First-principles data

Ti3NbB3O13 (No. 146) by DFT-r2SCAN -> electronic permittivity by r2SCAN 4.74
TiRuTe (No. 216) by DFT-r2SCAN -> electronic permittivity by r2SCAN 17.11
Mg2SiO4 (No. 36) by DFT-r2SCAN -> electronic permittivity by r2SCAN 3.08
CdI (No. 160) by DFT-r2SCAN -> electronic permittivity by r2SCAN 5.19
GeSi3C4 (No. 31) by DFT-r2SCAN -> electronic permittivity by r2SCAN 6.87
GaAlF6 (P312) by DFT-r2SCAN -> electronic permittivity by r2SCAN 2.17
chalcopyrite ZnGeAs2 (I-42d) by DFT-r2SCAN -> electronic permittivity by r2SCAN 13.30
WMoSe2S2 (P-6m2) by DFT-r2SCAN -> electronic permittivity by r2SCAN 12.25
BaCu2Se2 (I4/mmm) by DFT-r2SCAN -> electronic permittivity by r2SCAN 9.37
Pb2Se5 (No. 5) by DFT-r2SCAN -> electronic permittivity by r2SCAN 12.20
Li2BeGeS4 (No. 82) by DFT-r2SCAN -> electronic permittivity by r2SCAN 4.64
CaAlSiO3N (No. 62) by DFT-r2SCAN -> electronic permittivity by r2SCAN 3.87
Ba3ZrS5 (P4/mmm) by DFT-r2SCAN -> electronic permittivity by r2SCAN 5.88
InGa2N3 (No. 9) by DFT-r2SCAN -> electronic permittivity by r2SCAN 6.31; vs measured: InGa2N3 (alloy, P63mc): electronic permittivity 5.48 (film, NIR-UV spectroscopic ellipsometry)
BeSeO4 (No. 20) by DFT-r2SCAN -> electronic permittivity by r2SCAN 2.75
CaHgTi2O6 (No. 137) by DFT-r2SCAN -> electronic permittivity by r2SCAN 6.65
MgZrSb2O8 (No. 71) by DFT-r2SCAN -> electronic permittivity by r2SCAN 3.97
Al2WO6 (P-31m) by DFT-r2SCAN -> electronic permittivity by r2SCAN 4.84
Be7SiN6 (No. 166) by DFT-r2SCAN -> electronic permittivity by r2SCAN 4.38
ZnGa2Te2Se2 (C2) by DFT-r2SCAN -> electronic permittivity by r2SCAN 8.00
CsBaP (Pbcn) by DFT-r2SCAN -> electronic permittivity by r2SCAN 6.48
K2NiF4-type Ba2SnO4 by DFT-r2SCAN -> electronic permittivity by r2SCAN 3.99
tetragonal LaVO4 (I41/amd) by DFT-r2SCAN -> electronic permittivity by r2SCAN 3.91
CdSnO3 (No. 62) by DFT-r2SCAN -> electronic permittivity by r2SCAN 4.59